First-principles data

- Al$_{4}$Ag [I4/mmm, no. 139]: PET-OMat-S (machine-learned potential) mean atomic volume 16.7 Å^3/atom
- wolframite-type ScNbO4 [P2/c], -2% biaxial strain in the (001) plane: r²SCAN CBM effective mass 1.85 mₑ
- WTaS$_{2}$Se$_{2}$ [Pm, no. 6]: PBEsol density of states N(E) averaged over approximately E$_{F}$ ± 0.4 eV 0.345 states/eV per atom
- B2 nickel monoaluminide [Pm$\bar{3}$m, no. 221], under uniaxial strain of +1% in the [111] direction: LDA mean atomic volume 11.4 Å^3/atom [experiment: unstrained NiAl (Pm-3m): volume = 11.96 Å³/atom (diffraction)]
- GdYO$_{3}$ [P3m1, no. 156], under uniaxial strain of -1% in the [1$\bar{1}$00] direction: PBEsol cell length a 3.650 angstrom, c lattice constant 5.821 angstrom, crystallographic density D$_{x}$ 7.211 g/cm3, mean distance to the closest neighbouring atom 2.268 angstrom, minimum distance from Gd to its nearest neighbors 2.215 angstrom, distance from gadolinium to the furthest atom in its first coordination sphere 2.577 angstrom
- YAgO$_{2}$ [R$\bar{3}$m, no. 166]: PBEsol mean atomic volume 13.8 Å^3/atom
- Ga$_{2}$PCl [P$\bar{6}$m2, no. 187]: PBE calculated bandgap energy 0.94 eV
- Ga$_{3}$Mg$_{3}$K$_{2}$ [R3m, no. 160]: PET-MAD-S 1.6 (machine-learned potential) C11 32.25 GPa, C12 22.91 GPa, C13 25.32 GPa, C33 32.99 GPa, C44 7.56 GPa
- VAuSr$_{3}$O$_{6}$ [R$\bar{3}$c, no. 167]: PBE+U formation energy from the elements -2.50 eV/atom
- AgNi [P6$_{3}$/mmc, no. 194]: PBEsol mean atomic volume 13.6 Å^3/atom
- Pt2GeSi [P21/m]: PBEsol cell length a 5.661 angstrom, lattice parameter b 3.641 angstrom, c lattice constant 6.050 angstrom, crystallographic density D$_{x}$ 13.07 g/cm3, mean distance to the closest neighbouring atom 2.445 angstrom, β angle of the conventional unit cell 90.26 degrees
- CoNiAl2 [Pm], -1.6% biaxial strain in the (001) plane: PET-OMat-S (machine-learned potential) mean atomic volume 12.1 Å^3/atom